DFT results

| Crystal | Symmetry | System | Method | Result | experimental value |
|---|---|---|---|---|---|
| ZrN | P63/mmc | on the lattice of TaN | PBEsol | bulk modulus B 411 GPa | unstrained ZrN (Fm-3m): bulk modulus = 248 GPa |
| trigonal AuCu<sub>2</sub>I<sub>3</sub> | P3m1, no. 156 | - | PBEsol | harmonic average of the effective mass of holes over crystal directions 0.310 m₀ | - |
| rhombohedral PtTe | R-3m, no. 166 | -3.6% biaxial strain in the (10-10) plane | r2SCAN+D3(BJ) | c-axis lattice parameter 19.43 Å; ρ 12.22 g/cm3; average nearest-neighbor distance ⟨d<sub>NN</sub>⟩ 2.589 Å; minimum first-shell coordination distance d<sub>min</sub> of Pt 2.589 Å; longest center-to-vertex distance in the Pt coordination polyhedron 2.727 Å; out-of-plane strain ε<sub>⊥</sub> for the (10-10) orientation 3.518 % | unstrained PtTe (ZrCl-type rhombohedral, R-3m): a = 3.961, c = 19.815 Å (200 K, hexagonal setting, single crystal x-ray diffraction) |
| Fe3Ni | Fm-3m | at 9 GPa | PBEsol | net spin moment 2.07 Bohr magnetons per atom | - |